Simulation summary

According to r2SCAN meta-GGA, rock-salt CTa (space group Fm-3m) (at a pressure of 10 GPa) has a density of states within about 0.2 eV of the Fermi level of 0.293 states/eV per atom, a mean Fermi velocity of 10.22 10⁵ m/s, a Drude plasma energy (mean over directions) of 8.602 eV and a resistivity times mean free path, ρλ (mean over directions) of 6.877 10⁻¹⁶ Ω m². Measurements on CTa (Fm-3m) at ambient pressure find a plasma energy of 7.9 eV (fit to optical phase data).

At the DFT (PBEsol) level, greenockite (CdS) (at a pressure of 6 GPa) shows an elastic Debye temperature of 174.9 K. Experimentally, CdS (wurtzite, P63mc) at ambient pressure has a Debye temperature of 219.32 K (from elastic constants).

According to DFT (PBEsol), Ga2AlN3 (space group Imm2) has a mean electron effective mass of 0.21 electron masses.

According to PBE0, rhombohedral KO2Y (space group R-3m) (lattice fixed to that of KLaO2) has a calculated band gap of 5.5 eV.